Relaxed structures from a DFT study of In on Bi's site in SrBi2Ta2O9 (Cmc21)

They can include metastable forms and reference structures, such as a clean host or a free molecule. Learned potentials proposed many of the starting structures, and made any amorphous part.

A periodic cell (Bi35InO162Sr18Ta36, charge -1, atomic moments summing to 0.7 μB), relaxed in r2SCAN:
252
Lattice="12.5713 8.3291 0 12.5713 -8.3291 0 0 0 -16.6749" pbc="T T T"
Bi 7.548 -1.203 -16.302
Bi 17.612 -1.223 -16.313
In 5.127 1.547 -16.33
Bi 20.125 1.565 -16.299
Bi 7.537 4.306 -16.293
Bi 17.598 4.337 -16.31
O 10.464 -2.695 -15.523
O 14.687 -2.698 -15.519
O 2.096 0.056 -15.487
O 23.032 0.079 -15.521
O 10.457 2.858 -15.52
O 14.685 2.852 -15.522
O 10.874 -5.497 -15.401
O 14.305 -5.503 -15.394
O 10.883 0.055 -15.4
O 14.269 0.053 -15.403
O 10.884 5.608 -15.401
O 14.262 5.601 -15.406
O 6.303 -2.691 -15.117
O 18.847 -2.681 -15.119
O 6.276 0.067 -15.088
O 18.875 0.092 -15.114
O 18.848 2.866 -15.109
O 6.362 2.875 -15.048
O 12.562 -7.17 -14.077
O 12.578 -1.634 -14.083
O 8.632 -1.016 -14.11
O 16.523 -0.997 -14.113
O 21.201 1.777 -14.118
O 12.575 3.917 -14.083
O 16.522 4.546 -14.128
O 8.637 4.569 -14.099
Ta 10.484 -6.926 -14.009
Sr 12.579 -4.16 -13.99
Ta 10.475 -1.373 -14.01
Ta 14.676 -1.376 -14.012
Ta 2.142 1.411 -14.007
Sr 12.575 1.399 -13.986
O 3.965 1.778 -13.967
Ta 10.481 4.183 -14.01
Ta 14.677 4.184 -14.014
Sr 12.584 6.968 -13.99
Bi 17.613 -4.38 -13.571
Bi 5.056 -1.526 -13.563
Bi 7.519 1.238 -13.574
Bi 7.543 -4.334 -13.532
Bi 20.116 -1.573 -13.53
Bi 17.606 1.211 -13.533
O 10.462 -2.855 -12.742
O 14.691 -2.854 -12.739
O 2.098 -0.074 -12.731
O 23.026 -0.08 -12.74
O 10.458 2.7 -12.739
O 14.693 2.698 -12.744
O 10.869 -5.602 -12.617
O 14.249 -5.6 -12.619
O 10.88 -0.052 -12.619
O 14.271 -0.054 -12.622
O 10.888 5.5 -12.619
O 14.274 5.5 -12.621
O 18.845 -2.873 -12.337
O 6.307 -2.849 -12.344
O 6.27 -0.074 -12.331
O 18.877 -0.088 -12.333
O 6.312 2.688 -12.314
O 18.842 2.694 -12.334
O 16.517 -4.564 -11.313
O 8.622 -4.544 -11.329
O 12.567 -3.916 -11.295
O 3.953 -1.766 -11.321
O 21.199 -1.778 -11.334
O 8.627 1.003 -11.301
O 16.524 1.001 -11.336
O 12.58 1.635 -11.303
O 12.571 7.185 -11.295
Sr 12.574 -6.951 -11.216
Ta 10.473 -4.172 -11.231
Ta 14.678 -4.182 -11.236
Ta 2.109 -1.395 -11.234
Sr 12.577 -1.397 -11.208
Ta 10.467 1.377 -11.233
Ta 14.675 1.379 -11.234
Sr 12.577 4.156 -11.207
Ta 10.475 6.929 -11.232
Bi 7.545 -1.191 -10.763
Bi 17.61 -1.213 -10.758
Bi 5.029 1.57 -10.768
Bi 20.111 1.575 -10.751
Bi 7.535 4.338 -10.765
Bi 17.607 4.364 -10.763
O 10.454 -2.693 -9.96
O 14.688 -2.699 -9.962
O 2.117 0.076 -9.954
O 23.025 0.078 -9.96
O 10.464 2.856 -9.96
O 14.694 2.856 -9.962
O 10.874 -5.498 -9.841
O 14.263 -5.501 -9.84
O 10.888 0.056 -9.841
O 14.274 0.055 -9.842
O 10.877 5.605 -9.84
O 14.268 5.606 -9.843
O 6.308 -2.675 -9.557
O 18.845 -2.684 -9.557
O 6.273 0.098 -9.553
O 18.875 0.094 -9.555
O 6.299 2.87 -9.554
O 18.84 2.876 -9.555
O 8.628 -0.993 -8.553
O 16.526 -1.003 -8.554
O 21.195 1.778 -8.554
O 16.524 4.558 -8.557
O 12.569 -7.187 -8.523
Ta 10.472 -6.925 -8.455
Ta 14.674 -6.923 -8.454
O 12.576 -1.633 -8.524
Ta 10.474 -1.369 -8.456
Ta 14.677 -1.375 -8.456
O 3.948 1.779 -8.542
O 12.577 3.921 -8.522
Ta 10.472 4.18 -8.454
Ta 14.678 4.183 -8.456
O 8.626 4.552 -8.546
Sr 12.573 -4.151 -8.434
Sr 12.578 1.401 -8.432
Sr 12.574 6.952 -8.433
Bi 7.538 -4.337 -7.973
Bi 17.604 -4.341 -7.978
Bi 5.039 -1.558 -7.975
Bi 20.114 -1.568 -7.973
Bi 7.542 1.218 -7.978
Bi 17.606 1.21 -7.971
O 10.458 -2.853 -7.185
O 14.691 -2.856 -7.184
O 2.114 -0.075 -7.18
O 23.027 -0.078 -7.183
O 10.459 2.698 -7.184
O 14.693 2.699 -7.186
O 10.877 -5.606 -7.062
O 14.263 -5.606 -7.061
O 10.882 -0.053 -7.062
O 14.273 -0.054 -7.064
O 10.88 5.499 -7.062
O 14.272 5.5 -7.062
O 6.302 -2.866 -6.776
O 18.843 -2.868 -6.776
O 6.278 -0.09 -6.779
O 18.876 -0.093 -6.774
O 6.306 2.691 -6.78
O 18.845 2.685 -6.776
O 16.52 -4.553 -5.78
O 8.626 -4.548 -5.776
O 3.95 -1.771 -5.776
O 21.198 -1.77 -5.781
O 8.627 1.003 -5.777
O 16.524 1.005 -5.777
Sr 12.573 -6.95 -5.652
Ta 10.475 -4.174 -5.677
Ta 14.674 -4.177 -5.675
O 12.574 -3.917 -5.75
Sr 12.577 -1.396 -5.655
Ta 10.474 1.378 -5.676
Ta 14.677 1.379 -5.676
O 12.575 1.636 -5.749
Sr 12.575 4.156 -5.654
Ta 10.473 6.93 -5.676
Ta 14.674 6.932 -5.675
O 12.573 7.187 -5.749
Bi 7.543 -1.206 -5.186
Bi 17.61 -1.213 -5.186
Bi 5.034 1.57 -5.193
Bi 20.115 1.571 -5.19
Bi 7.54 4.338 -5.19
Bi 17.601 4.351 -5.184
O 10.463 -2.696 -4.407
O 14.691 -2.697 -4.406
O 2.113 0.076 -4.4
O 23.032 0.079 -4.405
O 10.457 2.856 -4.405
O 14.688 2.856 -4.406
O 10.88 -5.496 -4.285
O 14.266 -5.498 -4.284
O 10.88 0.056 -4.285
O 14.27 0.056 -4.286
O 10.878 5.607 -4.285
O 14.267 5.606 -4.286
O 6.299 -2.674 -3.992
O 18.852 -2.677 -3.998
O 6.274 0.098 -3.993
O 18.875 0.1 -3.995
O 6.313 2.862 -4.001
O 18.847 2.877 -3.995
O 12.577 -7.181 -2.97
O 12.574 -1.63 -2.976
O 8.629 -1.014 -3.01
O 16.521 -1 -2.996
O 3.949 1.775 -3.034
O 21.201 1.778 -3.001
O 12.571 3.918 -2.972
O 16.52 4.548 -3.001
O 8.626 4.551 -2.999
Ta 10.478 -6.925 -2.895
Ta 14.68 -6.925 -2.891
Sr 12.578 -4.152 -2.87
Ta 10.475 -1.373 -2.898
Ta 14.673 -1.374 -2.896
Sr 12.574 1.4 -2.876
Ta 10.474 4.18 -2.896
Ta 14.673 4.184 -2.893
Sr 12.575 6.956 -2.872
Bi 17.604 -4.354 -2.374
Bi 7.545 -4.335 -2.406
Bi 20.121 -1.57 -2.403
Bi 5.038 -1.544 -2.394
Bi 7.54 1.23 -2.406
Bi 17.607 1.214 -2.408
O 10.464 -2.856 -1.629
O 14.672 -2.85 -1.626
O 2.115 -0.081 -1.624
O 23.035 -0.078 -1.629
O 10.455 2.696 -1.627
O 14.686 2.698 -1.628
O 10.883 -5.608 -1.505
O 14.281 -5.601 -1.505
O 10.874 -0.054 -1.504
O 14.266 -0.052 -1.507
O 10.877 5.498 -1.506
O 14.263 5.5 -1.506
O 6.3 -2.873 -1.215
O 18.847 -2.861 -1.207
O 6.296 -0.102 -1.221
O 18.876 -0.093 -1.216
O 6.332 2.698 -1.214
O 18.852 2.681 -1.217
O 8.631 -4.55 -0.223
O 16.541 -4.48 -0.238
O 12.574 -3.928 -0.184
O 3.94 -1.813 -0.221
O 21.202 -1.758 -0.226
O 8.625 1.01 -0.199
O 16.521 1.009 -0.225
O 12.572 1.636 -0.192
O 12.576 7.189 -0.195
Sr 12.585 -6.944 -0.083
Ta 10.482 -4.174 -0.116
Ta 14.699 -4.178 -0.115
Ta 2.105 -1.391 -0.111
Sr 12.577 -1.404 -0.094
Ta 10.474 1.378 -0.114
Ta 14.673 1.377 -0.117
Sr 12.574 4.158 -0.094
Ta 10.475 6.932 -0.116

A periodic cell (Bi35InO162Sr18Ta36), relaxed in r2SCAN:
252
Lattice="12.5713 8.3291 0 12.5713 -8.3291 0 0 0 -16.6749" pbc="T T T"
Bi 17.602 -1.17 -16.292
Bi 7.483 -1.146 -16.289
Bi 20.112 1.597 -16.299
Bi 7.602 4.41 -16.256
Bi 17.592 4.369 -16.29
In 5.22 1.737 -16.192
O 10.473 -2.698 -15.513
O 14.742 -2.731 -15.511
O 2.015 0.04 -15.518
O 23.057 0.085 -15.51
O 14.685 2.85 -15.508
O 10.447 2.866 -15.511
O 10.888 -5.497 -15.397
O 14.194 -5.508 -15.395
O 14.274 0.044 -15.4
O 10.874 0.059 -15.391
O 10.894 5.613 -15.399
O 14.25 5.591 -15.406
O 6.28 -2.643 -15.095
O 18.852 -2.633 -15.081
O 18.868 0.133 -15.098
O 6.231 0.163 -15.095
O 18.847 2.903 -15.099
O 6.442 2.986 -14.967
O 3.951 1.71 -14.39
O 12.584 -1.637 -14.085
O 8.617 -1.006 -14.119
O 16.523 -0.987 -14.097
O 21.201 1.784 -14.11
O 12.572 3.916 -14.074
O 8.66 4.632 -14.099
O 16.516 4.561 -14.114
O 12.585 -7.176 -14.031
Ta 10.475 -6.918 -14.003
Sr 12.578 -4.153 -13.968
Ta 10.459 -1.368 -14.01
Ta 14.677 -1.379 -14.007
Ta 2.116 1.4 -14.047
Sr 12.576 1.394 -13.984
Ta 10.494 4.191 -13.997
Ta 14.672 4.185 -14.006
Sr 12.586 6.968 -13.988
Bi 7.536 -4.307 -13.515
Bi 17.68 -4.262 -13.525
Bi 5.017 -1.522 -13.515
Bi 20.141 -1.508 -13.503
Bi 17.6 1.236 -13.51
Bi 7.527 1.258 -13.501
O 14.703 -2.851 -12.727
O 10.459 -2.846 -12.733
O 2.178 -0.068 -12.747
O 23.018 -0.078 -12.74
O 10.444 2.704 -12.735
O 14.69 2.703 -12.735
O 10.869 -5.601 -12.613
O 14.378 -5.611 -12.631
O 10.874 -0.052 -12.616
O 14.274 -0.055 -12.616
O 10.905 5.506 -12.607
O 14.272 5.509 -12.619
O 6.291 -2.846 -12.325
O 18.876 -2.845 -12.328
O 6.258 -0.074 -12.315
O 18.872 -0.069 -12.313
O 6.284 2.689 -12.286
O 18.844 2.707 -12.322
O 8.625 -4.535 -11.321
O 12.584 -3.941 -11.317
O 3.954 -1.773 -11.313
O 21.208 -1.768 -11.327
O 8.624 1.01 -11.3
O 16.52 1.008 -11.319
O 12.574 1.637 -11.305
O 12.587 7.212 -11.31
Sr 12.593 -6.925 -11.217
O 16.552 -4.51 -11.235
Ta 10.475 -4.169 -11.227
Ta 14.705 -4.171 -11.221
Ta 2.108 -1.385 -11.23
Sr 12.576 -1.403 -11.208
Ta 10.471 1.379 -11.227
Ta 14.669 1.379 -11.227
Sr 12.584 4.157 -11.201
Ta 10.486 6.939 -11.227
Bi 7.532 -1.192 -10.74
Bi 17.599 -1.191 -10.726
Bi 5.022 1.595 -10.707
Bi 20.114 1.585 -10.734
Bi 7.555 4.352 -10.711
Bi 17.598 4.361 -10.742
O 10.475 -2.693 -9.955
O 14.674 -2.69 -9.953
O 2.125 0.089 -9.956
O 23.039 0.086 -9.956
O 10.463 2.86 -9.956
O 14.687 2.86 -9.956
O 10.878 -5.494 -9.837
O 14.272 -5.498 -9.836
O 10.884 0.058 -9.836
O 14.266 0.059 -9.834
O 10.888 5.613 -9.838
O 14.27 5.615 -9.839
O 6.298 -2.67 -9.54
O 18.846 -2.67 -9.54
O 6.267 0.106 -9.531
O 18.873 0.108 -9.536
O 6.313 2.877 -9.509
O 18.841 2.885 -9.541
O 16.519 -0.995 -8.551
O 21.197 1.783 -8.55
O 8.63 4.56 -8.556
O 12.573 -7.178 -8.516
O 12.574 -1.626 -8.511
O 8.626 -0.993 -8.549
O 3.949 1.786 -8.52
O 12.572 3.924 -8.519
O 16.519 4.56 -8.54
Ta 10.473 -6.919 -8.449
Ta 14.669 -6.92 -8.443
Sr 12.573 -4.147 -8.428
Ta 10.473 -1.366 -8.447
Ta 14.669 -1.37 -8.445
Sr 12.573 1.403 -8.422
Ta 10.48 4.182 -8.448
Ta 14.673 4.184 -8.448
Sr 12.573 6.96 -8.425
Bi 7.537 -4.325 -7.958
Bi 5.03 -1.552 -7.957
Bi 20.11 -1.549 -7.95
Bi 17.602 1.228 -7.955
Bi 17.599 -4.33 -7.946
Bi 7.538 1.22 -7.946
O 14.692 -2.851 -7.174
O 10.452 -2.849 -7.178
O 2.11 -0.078 -7.179
O 23.023 -0.073 -7.178
O 10.457 2.701 -7.175
O 14.684 2.701 -7.176
O 10.874 -5.598 -7.058
O 14.262 -5.599 -7.056
O 14.268 -0.05 -7.052
O 10.876 -0.05 -7.053
O 10.875 5.505 -7.058
O 14.262 5.502 -7.057
O 6.298 -2.858 -6.759
O 18.84 -2.857 -6.758
O 6.267 -0.084 -6.751
O 18.869 -0.081 -6.759
O 18.841 2.696 -6.763
O 6.298 2.694 -6.74
O 16.515 -4.552 -5.756
O 8.622 -4.541 -5.765
O 3.944 -1.771 -5.765
O 21.189 -1.777 -5.768
O 8.621 1.004 -5.756
O 16.52 1.012 -5.764
Ta 10.47 -4.166 -5.668
Ta 14.666 -4.173 -5.665
O 12.568 -3.908 -5.739
Ta 10.468 1.378 -5.664
Ta 14.67 1.376 -5.665
O 12.57 1.632 -5.731
Ta 10.465 6.933 -5.669
Ta 14.666 6.93 -5.67
O 12.565 7.189 -5.736
Sr 12.563 -6.947 -5.649
Sr 12.573 -1.391 -5.636
Sr 12.566 4.156 -5.645
Bi 7.526 -1.202 -5.159
Bi 17.597 -1.2 -5.174
Bi 5.016 1.574 -5.171
Bi 20.112 1.581 -5.175
Bi 7.525 4.348 -5.162
Bi 17.593 4.355 -5.179
O 10.454 -2.69 -4.393
O 14.685 -2.699 -4.389
O 2.113 0.08 -4.402
O 23.012 0.081 -4.398
O 10.447 2.856 -4.398
O 14.683 2.858 -4.398
O 10.874 -5.495 -4.281
O 14.253 -5.5 -4.284
O 10.874 0.053 -4.27
O 14.275 0.053 -4.27
O 10.864 5.605 -4.28
O 14.262 5.606 -4.281
O 6.281 -2.673 -3.976
O 18.824 -2.678 -3.973
O 6.25 0.094 -3.962
O 18.872 0.104 -3.98
O 18.839 2.884 -3.982
O 6.281 2.873 -3.95
O 12.561 -7.198 -2.972
O 8.611 -1.007 -2.957
O 16.52 -0.984 -2.987
O 3.929 1.792 -2.995
O 21.19 1.796 -2.99
O 12.561 3.92 -2.962
O 8.61 4.548 -2.984
O 16.511 4.559 -2.981
Ta 10.462 -6.919 -2.892
Ta 14.655 -6.929 -2.893
Sr 12.566 -4.149 -2.872
O 12.581 -1.636 -2.936
Ta 10.459 -1.367 -2.88
Ta 14.68 -1.38 -2.876
Sr 12.571 1.396 -2.862
Ta 10.459 4.178 -2.89
Ta 14.665 4.177 -2.893
Sr 12.556 6.946 -2.877
Bi 17.579 -4.369 -2.356
Bi 7.525 -4.305 -2.403
Bi 20.086 -1.563 -2.391
Bi 4.991 -1.538 -2.382
Bi 7.482 1.233 -2.361
Bi 17.601 1.235 -2.405
O 10.463 -2.854 -1.617
O 14.764 -2.877 -1.606
O 2.117 -0.084 -1.624
O 23.01 -0.07 -1.618
O 10.452 2.697 -1.617
O 14.68 2.694 -1.622
O 10.878 -5.601 -1.5
O 14.224 -5.61 -1.516
O 14.27 -0.061 -1.489
O 10.868 -0.049 -1.489
O 10.846 5.498 -1.499
O 14.251 5.493 -1.506
O 18.822 -2.856 -1.176
O 6.288 -2.829 -1.205
O 18.869 -0.068 -1.204
O 6.284 2.691 -1.151
O 18.837 2.711 -1.206
O 6.141 -0.002 -1.145
O 16.486 -4.827 -0.17
O 8.628 -4.536 -0.206
O 12.593 -3.908 -0.192
O 3.928 -1.782 -0.208
O 21.188 -1.745 -0.179
O 8.611 1.019 -0.192
O 16.52 1.018 -0.208
O 12.567 1.635 -0.175
O 12.553 7.171 -0.221
Sr 12.554 -6.964 -0.095
Ta 10.474 -4.172 -0.11
Ta 14.665 -4.214 -0.107
Sr 12.57 -1.394 -0.083
Ta 10.463 1.383 -0.104
Ta 14.669 1.38 -0.108
Sr 12.561 4.153 -0.095
Ta 10.477 6.938 -0.11
Ta 14.651 6.919 -0.12

A periodic cell (Bi15InO72Sr8Ta16), relaxed in HSE06 with forces of up to 0.15 eV/Å left:
112
Lattice="0 0 -11.1166 0 11.1055 -5.5583 12.5713 -2.7764 0" pbc="T T T"
O 10.512 8.359 -15.523
O 1.654 8.328 -15.442
O 6.234 8.497 -15.104
O 3.906 7.323 -14.168
O 8.654 4.525 -14.139
O 0.013 6.663 -14.057
Ta 10.49 4.166 -14.02
Ta 2.074 6.925 -14.012
Sr 0.004 9.728 -14.015
Bi 5.012 9.584 -13.462
Bi 4.982 3.961 -13.403
Bi 7.492 6.775 -13.448
O 10.462 8.251 -12.755
O 10.47 2.695 -12.746
O 2.181 5.442 -12.741
O 10.883 5.497 -12.654
O 1.692 8.261 -12.652
O 6.227 2.652 -12.261
O 6.275 5.434 -12.311
O 6.235 8.21 -12.344
O 0.01 9.971 -11.355
O 8.641 1.015 -11.33
O 3.885 3.512 -11.317
O 0.02 4.412 -11.332
O 8.65 6.579 -11.338
Ta 10.492 6.932 -11.251
O 3.922 9.329 -11.346
Ta 2.08 9.705 -11.255
Sr 12.542 -1.431 -11.237
Ta 10.476 1.366 -11.247
Ta 2.067 4.106 -11.238
Sr 12.57 4.141 -11.239
Bi 7.468 -1.138 -10.666
Bi 5.02 7.176 -10.687
In 5.211 1.75 -10.612
Bi 7.59 4.42 -10.64
O 1.98 0.002 -9.977
O 10.472 2.822 -9.967
O 2.163 5.57 -9.969
O 10.483 8.376 -9.963
O 10.895 0.022 -9.885
O 1.603 2.795 -9.878
O 10.914 5.583 -9.893
O 1.684 8.348 -9.893
O 6.244 8.497 -9.557
O 6.253 0.198 -9.542
O 6.309 5.741 -9.538
O 6.41 3.031 -9.408
O 3.907 1.674 -8.893
O 8.641 -1.04 -8.621
O 8.69 4.611 -8.584
O 0.011 6.658 -8.577
O 3.912 7.351 -8.551
Ta 10.474 -1.388 -8.476
O 0.004 1.141 -8.503
Ta 2.093 1.379 -8.514
Ta 10.507 4.17 -8.47
Ta 2.081 6.933 -8.475
Sr 12.57 6.943 -8.468
Sr 12.566 1.368 -8.439
Bi 7.499 1.25 -7.896
Bi 5.106 4.049 -7.925
Bi 7.538 6.817 -7.901
Bi 4.968 9.542 -7.874
O 2.157 -0.086 -7.217
O 10.47 2.706 -7.19
O 2.1 5.471 -7.19
O 10.456 8.244 -7.19
O 10.844 -0.058 -7.1
O 1.792 2.702 -7.117
O 10.911 5.484 -7.097
O 1.654 8.252 -7.106
O 6.286 -0.121 -6.775
O 6.227 2.64 -6.753
O 6.327 5.434 -6.801
O 6.255 8.24 -6.78
O 8.635 1.035 -5.767
O 0.001 4.351 -5.803
O 8.654 6.527 -5.791
O 12.554 7.155 -5.811
O 3.887 9.297 -5.796
Sr 0.003 1.387 -5.697
Ta 10.475 1.366 -5.688
O 3.942 3.806 -5.723
Ta 2.105 4.137 -5.687
Sr 0 6.882 -5.673
Ta 10.493 6.905 -5.692
Ta 2.039 9.669 -5.693
Bi 7.516 -1.168 -5.104
Bi 4.996 1.618 -5.087
Bi 7.527 4.372 -5.087
Bi 4.997 7.158 -5.102
O 2.089 0.048 -4.413
O 10.518 2.82 -4.402
O 2.064 5.589 -4.403
O 10.871 0.019 -4.32
O 1.674 2.791 -4.33
O 10.906 5.565 -4.319
O 6.279 0.153 -3.974
O 6.293 5.71 -3.991
O 6.242 2.92 -3.929
O 12.56 -1.653 -2.985
O 8.631 -1.031 -2.999
O 3.894 1.786 -3
Ta 10.469 -1.386 -2.906
Ta 2.055 1.384 -2.902
Sr 12.558 1.377 -2.906
Bi 7.451 1.225 -2.307
O 2.1 -0.096 -1.643
O 10.879 -0.057 -1.535
O 1.634 2.711 -1.546
O 6.139 -0.012 -1.135

A periodic cell (Bi15InO72Sr8Ta16, charge -1, net moment 1 μB), relaxed in HSE06:
112
Lattice="0 0 -11.1166 0 11.1055 -5.5583 12.5713 -2.7764 0" pbc="T T T"
O 10.479 8.389 -15.524
O 1.667 8.357 -15.433
O 6.252 8.465 -15.13
O 12.563 3.915 -14.099
O 8.652 4.551 -14.124
O 3.909 7.314 -14.142
Ta 10.488 4.18 -14.017
Ta 2.076 6.954 -14.021
Sr 0.007 9.744 -14.004
Bi 7.539 6.741 -13.463
Bi 5.053 9.554 -13.503
Bi 5.024 3.958 -13.435
O 10.472 2.705 -12.745
O 2.069 5.499 -12.73
O 10.481 8.254 -12.747
O 1.681 2.739 -12.644
O 10.893 5.502 -12.641
O 1.679 8.289 -12.65
O 6.258 8.197 -12.358
O 6.271 2.64 -12.329
O 6.303 5.419 -12.335
O 3.926 3.847 -11.363
O 8.656 6.574 -11.361
O 3.914 9.346 -11.351
O 8.65 1.004 -11.34
O 12.561 1.628 -11.306
O 12.566 7.182 -11.314
Sr 0.005 1.381 -11.213
Ta 10.49 1.38 -11.236
Ta 2.097 4.155 -11.235
Sr 0.004 6.924 -11.226
Ta 10.491 6.929 -11.237
Ta 2.083 9.709 -11.241
Bi 7.55 -1.19 -10.678
In 5.12 1.565 -10.706
Bi 7.528 4.331 -10.671
Bi 5.038 7.154 -10.701
O 10.461 2.841 -9.961
O 10.483 8.391 -9.962
O 2.072 0.029 -9.921
O 10.882 0.044 -9.864
O 1.702 2.809 -9.866
O 2.086 5.603 -9.944
O 10.891 5.592 -9.867
O 1.675 8.36 -9.874
O 6.308 5.709 -9.574
O 6.255 8.488 -9.568
O 6.315 0.11 -9.534
O 6.337 2.93 -9.485
O 8.657 -1.023 -8.577
O 8.662 4.574 -8.56
O 3.911 7.329 -8.573
O 12.555 -1.622 -8.538
Ta 10.499 -1.378 -8.454
Ta 2.117 1.408 -8.46
O 3.927 1.78 -8.462
O 12.565 3.908 -8.541
Ta 10.493 4.178 -8.455
Ta 2.081 6.956 -8.455
Sr 0.002 4.168 -8.443
Sr 0.003 9.732 -8.448
Bi 7.51 1.215 -7.96
Bi 5.04 3.928 -7.966
Bi 7.537 6.739 -7.912
Bi 5.038 9.537 -7.9
O 2.071 -0.056 -7.164
O 10.465 2.705 -7.186
O 2.091 5.494 -7.17
O 10.472 8.254 -7.192
O 10.876 -0.049 -7.078
O 1.658 2.737 -7.087
O 10.903 5.501 -7.082
O 1.666 8.286 -7.09
O 6.306 -0.132 -6.791
O 6.264 2.632 -6.775
O 6.316 5.396 -6.795
O 6.248 8.174 -6.788
O 8.649 0.998 -5.759
O 12.562 1.636 -5.757
O 3.905 3.758 -5.777
O 8.658 6.551 -5.801
O 12.569 7.191 -5.763
O 3.903 9.289 -5.796
Sr 0.002 1.373 -5.673
Ta 10.478 1.377 -5.677
Ta 2.079 4.144 -5.682
Sr 0 6.922 -5.664
Ta 10.492 6.932 -5.682
Ta 2.082 9.711 -5.675
Bi 7.541 -1.167 -5.136
Bi 5.023 1.592 -5.144
Bi 7.525 4.348 -5.143
Bi 5.028 7.121 -5.141
O 2.083 0.047 -4.381
O 10.471 2.841 -4.401
O 2.084 5.598 -4.388
O 10.898 0.04 -4.304
O 1.665 2.806 -4.309
O 10.89 5.596 -4.308
O 6.304 0.149 -4.002
O 6.261 2.911 -4.009
O 6.314 5.692 -4.013
O 8.658 -1.009 -3.026
O -0.001 1.139 -2.969
O 3.909 1.776 -3.035
Ta 10.491 -1.375 -2.901
Ta 2.081 1.402 -2.894
Sr -0.001 4.179 -2.885
Bi 7.525 1.21 -2.347
O 2.09 -0.066 -1.612
O 10.885 -0.052 -1.522
O 6.333 -0.157 -1.231

A periodic cell (Bi15InO72Sr8Ta16, charge -2), relaxed in HSE06:
112
Lattice="0 0 -11.1166 0 11.1055 -5.5583 12.5713 -2.7764 0" pbc="T T T"
O 10.487 8.393 -15.515
O 1.655 8.357 -15.429
O 6.255 8.43 -15.154
O 12.54 3.931 -14.114
O 8.65 4.562 -14.124
O 3.905 7.28 -14.141
Ta 10.485 4.184 -14.016
Ta 2.072 6.965 -14.024
Sr 0.009 9.758 -13.999
Bi 5.098 9.578 -13.559
Bi 5.07 3.985 -13.475
Bi 7.562 6.745 -13.477
O 10.469 2.713 -12.731
O 1.98 5.524 -12.726
O 10.521 8.262 -12.735
O 1.718 2.754 -12.628
O 10.89 5.505 -12.634
O 1.68 8.297 -12.647
O 6.371 2.728 -12.391
O 6.277 8.218 -12.382
O 6.309 5.452 -12.348
O 3.944 4.082 -11.403
O 8.658 6.616 -11.386
O 8.646 0.997 -11.323
O 12.546 1.611 -11.281
O 12.564 7.164 -11.291
O 3.912 9.36 -11.336
Sr 0.025 1.397 -11.201
Ta 10.489 1.384 -11.227
Ta 2.118 4.183 -11.235
Sr 0.006 6.925 -11.217
Ta 10.492 6.926 -11.23
Ta 2.088 9.708 -11.23
In 4.835 1.383 -10.855
Bi 7.577 -1.208 -10.689
Bi 7.463 4.244 -10.702
Bi 5.053 7.147 -10.738
O 10.51 8.389 -9.951
O 2.068 0.01 -9.876
O 10.87 0.047 -9.853
O 1.786 2.817 -9.851
O 10.45 2.843 -9.947
O 2.03 5.617 -9.932
O 10.872 5.588 -9.857
O 1.667 8.361 -9.86
O 6.288 5.68 -9.599
O 6.264 8.48 -9.578
O 6.337 0.016 -9.494
O 6.354 2.884 -9.453
O 8.668 -1.051 -8.552
O 3.907 7.31 -8.591
O 12.563 -1.596 -8.548
O 12.552 3.917 -8.52
O 8.652 4.567 -8.527
Ta 10.507 -1.373 -8.444
Ta 2.126 1.415 -8.424
Sr 0.006 4.177 -8.444
Ta 10.48 4.179 -8.445
Ta 2.079 6.964 -8.444
Sr 0.002 9.739 -8.442
O 3.912 1.762 -8.207
Bi 7.474 1.229 -8.043
Bi 5.042 3.881 -8.004
Bi 7.533 6.698 -7.943
Bi 5.079 9.527 -7.935
O 10.457 2.708 -7.171
O 2.088 5.498 -7.162
O 10.475 8.266 -7.184
O 2.015 -0.05 -7.133
O 10.883 -0.041 -7.067
O 1.61 2.752 -7.07
O 10.898 5.511 -7.076
O 1.667 8.293 -7.082
O 6.296 -0.105 -6.799
O 6.287 2.64 -6.771
O 6.312 5.378 -6.806
O 6.238 8.138 -6.804
O 3.892 3.755 -5.766
O 8.658 6.571 -5.813
O 3.898 9.263 -5.781
O 0.001 9.976 -5.759
O 8.657 0.978 -5.718
Sr 0.002 1.361 -5.66
Ta 10.475 1.377 -5.669
O 12.556 1.658 -5.739
Ta 2.072 4.145 -5.674
Sr 12.564 4.153 -5.662
Ta 10.49 6.94 -5.68
Ta 2.091 9.721 -5.664
Bi 7.557 -1.14 -5.16
Bi 5.026 1.583 -5.196
Bi 7.528 4.326 -5.177
Bi 5.029 7.098 -5.167
O 2.075 0.045 -4.36
O 10.453 2.843 -4.389
O 2.072 5.598 -4.379
O 10.923 0.044 -4.296
O 1.658 2.807 -4.296
O 10.879 5.607 -4.305
O 6.281 2.893 -4.056
O 6.303 0.148 -4.011
O 6.32 5.667 -4.028
O 8.677 -1.014 -3.067
O 3.918 1.773 -3.057
Ta 10.502 -1.368 -2.899
O 0.01 1.152 -2.942
Ta 2.099 1.408 -2.887
Sr 0.006 4.189 -2.876
Bi 7.543 1.226 -2.365
O 2.09 -0.057 -1.594
O 10.877 -0.045 -1.515
O 6.426 -0.228 -1.292
